DFT results

Experiment gives BP (F-43m) a band gap of 2.0 eV (298 K). We ran rev-vdW-DF2 on orthorhombic BP in Fmm2, orthorhombic (remark: doubtful: the gap is so narrow that the bands may be crossed or inverted) and found that its theoretical energy gap is 0.02 eV.
We ran RPBE on rhombohedral AsB2Sb in R3m, rhombohedral (+1.5% uniaxial strain along [0001]) and found that its theoretical energy gap is 0.72 eV.
We ran LAK on A15 CoV3 (on the lattice of V3Ir) and found that its theoretical energy gap is 0.00 eV.
Experiment gives BeS (F-43m) a band gap of 5.5 eV. When zincblende BeS in F-43m, cubic is calculated with PBE0, the theoretical energy gap is 4.76 eV.
Experiment gives Cs2TeI6 (Fm-3m) at ambient pressure an optical gap of 1.59 eV (UV-vis reflectance). We ran DFT (r2SCAN) on Cs2TeI6 in Fm-3m (at 1 GPa) and found that its theoretical energy gap is 1.43 eV.
When BeZnSeTe in R3m (+3% uniaxial strain along [0001], other dimensions held) is calculated with RPBE, the theoretical energy gap is 1.53 eV.
Experiment gives LiNZn (F-43m) at ambient pressure a band gap of 1.98 eV (photoacoustic spectroscopy). We ran DFT (r2SCAN) on cubic LiNZn in F-43m, cubic (at 15 GPa) and found that its theoretical energy gap is 1.52 eV.
In the lab, BN (F-43m) shows a band gap of 6.4 eV (zincblende, 300 K). We ran DFT (r2SCAN) on c-BN and found that its theoretical energy gap is 4.98 eV.
Experimentally, AlP (F-43m) at ambient pressure has a band gap of 2.45 eV (300 K). We ran DFT (PBE) on zincblende AlP in F-43m, cubic (at 1 GPa) and found that its theoretical energy gap is 1.58 eV.
As measured, AsGa (zincblende, F-43m) at ambient pressure has a band gap of 1.43 eV. We ran DFT (PBE) on zincblende AsGa in F-43m, cubic (at 2 GPa) and found that its theoretical energy gap is 0.37 eV.
We ran DFT (PBE) on trigonal CGeMoW in P3m1, trigonal and found that its theoretical energy gap is 0.00 eV.
Experimentally, AlGa2N3 (alloy, P63mc) has a band gap of 4.09 eV (film, photoluminescence peak). When trigonal AlGa2N3 in P3m1, trigonal is calculated with B3LYP, the theoretical energy gap is 4.11 eV.
We ran DFT (PBEsol) on Sn2ZnO3 in P-3m1 and found that its theoretical energy gap is 0.00 eV.
When Na2HgO2 in I4/mmm (-3% biaxial strain in the (001) plane) is calculated with DFT (r2SCAN), the theoretical energy gap is 1.90 eV.
We ran HSE06@PBE on rhombohedral BrKO3 in R3m, rhombohedral and found that its theoretical energy gap is 4.86 eV.
Experimentally, Al2GaN3 (alloy, P63mc) has a band gap of 4.87 eV (film, optical transmittance and reflectance). We ran HSE06@PBE on tetragonal Al2GaN3 in I4/mmm, tetragonal and found that its theoretical energy gap is 3.89 eV.
When SeZn (P63mc) is measured, the band gap is 2.8 eV (wurtzite, 300 K, direct). We ran PBE0@PBE on hexagonal SeZn and found that its theoretical energy gap is 3.15 eV.
We ran HSE06@PBE on LiAgIn2Te4 in I-4 and found that its theoretical energy gap is 1.58 eV.
We ran DFT (PBEsol) on Mo2IrCu in Pmm2 and found that its theoretical energy gap is 0.00 eV.
Experimentally, unstrained CaF2 (Fm-3m) has a band gap of 12.0 eV (298 K). When CaF2 in Fm-3m (+3% biaxial strain in the (001) plane) is calculated with DFT (PBE), the theoretical energy gap is 6.94 eV.
We ran DFT (PBE) on tetragonal MoRuTi2 in P4/mmm, tetragonal and found that its theoretical energy gap is 0.00 eV.
Measurements on unstrained SSr (rock salt, Fm-3m) find a band gap of 4.3 eV (indirect). We ran HSE06@PBE on rocksalt SSr (-0.75% biaxial strain in the (001) plane) and found that its theoretical energy gap is 3.44 eV.
We ran DFT (r2SCAN) on MoSi2-type Ti2Pd in I4/mmm (+1.5% biaxial strain in the (001) plane) and found that its theoretical energy gap is 0.00 eV.
When cubic Br2Ti in Fm-3m, cubic is calculated with HSE06+D3(BJ), the theoretical energy gap is 2.96 eV.
We ran GW (G0W0 from LDA) on YGaN2 in P-4m2 and found that its theoretical energy gap is 1.32 eV.
In experiments on HRb (Fm-3m), the band gap is 4.91 eV (powder, optical transmission). We ran HSE06@PBE on NaCl-type HRb and found that its theoretical energy gap is 3.87 eV.
When CsKF2 in P4/mmm is calculated with DFT (PBE), the theoretical energy gap is 5.01 eV.
In experiments on unstrained GeO2 (rutile, P42/mnm), the band gap is 4.6 eV (single crystal, spectroscopic ellipsometry). When tetragonal GeO2 (-3.6% biaxial strain in the (001) plane, other dimensions held) is calculated with DFT (PBEsol), the theoretical energy gap is 2.46 eV.
When Heusler InMgNi2 is calculated with DFT (LDA), the theoretical energy gap is 0.00 eV.
Measurements on unstrained SZn (2H, P63mc) find a band gap of 3.91 eV (2 K, gap at Gamma). We ran PBE0@PBE on wurtzite SZn in P6_3mc, hexagonal (+0.75% biaxial strain in the (0001) plane) and found that its theoretical energy gap is 4.20 eV.
Experimentally, FeSi (P213) at ambient pressure has a band gap of 0.06 eV (electrical transport). When epsilon-FeSi (at 16 GPa) is calculated with GW (G0W0 from PBE) (remark: doubtful), the theoretical energy gap is 0.16 eV.
We ran optB88-vdW on Zr2VCN2 in P3m1 and found that its theoretical energy gap is 0.00 eV.